orthorhombic antimony trisulfide | HSE | formation energy -0.26 eV/atom; vs expt.: formation enthalpy -34.656 kcal/mol (antimonite, 298 K)
orthorhombic strontium pyroniobate (Sr₂Nb₂O₇) (Cmc2₁) | HSEsol | electronic permittivity 4.17
rhombohedral LiSn₂As₂ (R-3m) | r²SCAN0 | lattice constant a 3.956 Å | lattice constant c 26.160 Å
orthorhombic La₄FeSb₂Se₁₀ (Pbcm) | r²SCAN0 (remark: in its own antiferromagnetic order) | net magnetic moment 0.00 μB/atom
B2 YRh | MS2 | formation energy -0.76 eV/atom; vs expt.: formation enthalpy -152.2 kJ/mol (powder, direct synthesis calorimetry at 1473 K)
gadolinium orthoferrite perovskite | r²SCAN, with HSE06's ε∞ | static dielectric constant 30.8
orthorhombic bismuth sulfide | BLYP (remark: it relaxed far from the starting structure; the highest of several in any direction) | LO phonon at Γ 285 cm⁻¹
tetragonal Cr₅Ge₃ (I4/mcm) | BEEF-vdW | spin moment of Cr 2.09 μB
tetragonal sodium borohydride (NaBH₄) (P4₂/nmc) | GGA-PBE | isotropic shear modulus 9.64 GPa | isotropic Young's modulus 24.8 GPa | isotropic Poisson's ratio 0.284
Pr2Te4O11 (C2/c) | vdW-DF-cx | volume 15.2 Å³/atom; vs expt.: volume 15.30 Å³/atom (diffraction)
A15 Zr₃Au | PBE0 | formation energy -0.34 eV/atom
rock-salt CoO (Fm-3m) | vdW-DF3-opt2 (remark: the same as without the splitting, since it is a metal in vdW-DF3-opt2) | highest phonon at Γ with LO-TO splitting 374 cm⁻¹; vs expt.: zone-centre LO phonon 546 cm⁻¹
monoclinic Pb₄(BO₃)₂(SO₄) (P2₁/c) | r²SCAN | cohesive energy 5.04 eV per atom
monoclinic rubidium carbonate (Rb₂CO₃) (P2₁/c) | vdW-DF2 | calculated band gap 3.29 eV
Bi2Mo3O12 (P21/c) | GGA-PBEsol | lattice constant a 7.693 Å | lattice constant b 11.350 Å | lattice constant c 11.885 Å | cell angle β 114.56 degrees
cubic triiron aluminide (Fe₃Al) (Fm-3m) | vdW-DF-cx | formation energy -0.18 eV/atom; vs expt.: formation enthalpy -78 kJ/mol (assessed experimental data)